{"formula": "AgIr3O8", "sg": "P2", "xc": "r2SCAN", "volume [Å³/atom]": 11.0}
{"formula": "MgTiB4", "sg": "P6/mmm", "xc": "r2SCAN", "shear modulus [GPa]": 169, "Young's modulus [GPa]": 394}
{"formula": "Ga8As7N", "sg": "F-43m", "xc": "r2SCAN", "density [g/cm³]": 5.39, "energy above competing phases [meV/atom]": 135, "cohesive energy [eV/atom]": 3.32, "states at Fermi level [per eV per atom]": 0.06}
{"formula": "PtGeP2", "sg": "Pbcn", "xc": "r²SCANh", "net moment [μB/atom]": 0.00}
{"formula": "KMo2O4", "sg": "P-1", "xc": "HSE06", "calculated least direct gap [eV]": 1.45, "density [g/cm³]": 5.06, "energy above competing phases [meV/atom]": 23}
{"formula": "Mg3Ti3O2N4", "sg": "P-3m1", "xc": "r²SCAN, from the optical spectrum", "plasma energy of the free electrons [eV]": 2.71}
{"formula": "HfSnO4", "sg": "Pmmm", "xc": "an optimally tuned hybrid (PBE-based)", "tuned share of exact exchange at short range [%]": 25.2, "spread of the Wannier function that it's tuned on [Å²]": 0.87}
{"formula": "Cu3GaS4", "sg": "Pmn21", "xc": "r2SCAN", "net moment [μB/atom]": 0.00}
{"formula": "Pt2TiO6", "sg": "P321", "xc": "r²SCAN+U", "density [g/cm³]": 9.35, "energy above competing phases [meV/atom]": 56}
{"formula": "Pd2TiO6", "sg": "P21/m", "xc": "r2SCAN", "energy above competing phases [meV/atom]": 34}
{"formula": "TiNb3O6(3-1-21) surface", "sg": "R-3", "xc": "r2SCAN", "surface energy [J/m2]": 1.15}
{"formula": "BaLaAlTiO6", "sg": "F-43m", "xc": "r²SCAN+U", "volume [Å³/atom]": 11.8}
{"formula": "LaWB4", "sg": "P6/mmm", "xc": "HSE06", "free path beyond which half of the heat is carried at 300 K by the Boltzmann equation in HSE06 [nm]": 65.8, "share of the heat-carrying phonons' scattering that is by four-phonon collisions at 300 K by the Boltzmann equation in HSE06 [%]": 12.5}
{"formula": "Heusler Fe2TiSn", "sg": "Fm-3m", "xc": "r2SCAN", "largest atomic moment [μB]": 2.19, "magnetisation [T]": 0.00, "size of the spin polarisation at Fermi level [%]": 0.00}
{"formula": "spinel zinc cobaltite", "xc": "DD-r²SCANH with spin-orbit coupling", "calculated band gap [eV]": 3.86, "measured": "ZnCo2O4 (Fd-3m): optical gap = 2.26 eV (film, optical transmission)"}
{"formula": "Cd4Se3S", "sg": "P-43m", "xc": "HSE06", "calculated least direct gap [eV]": 1.60}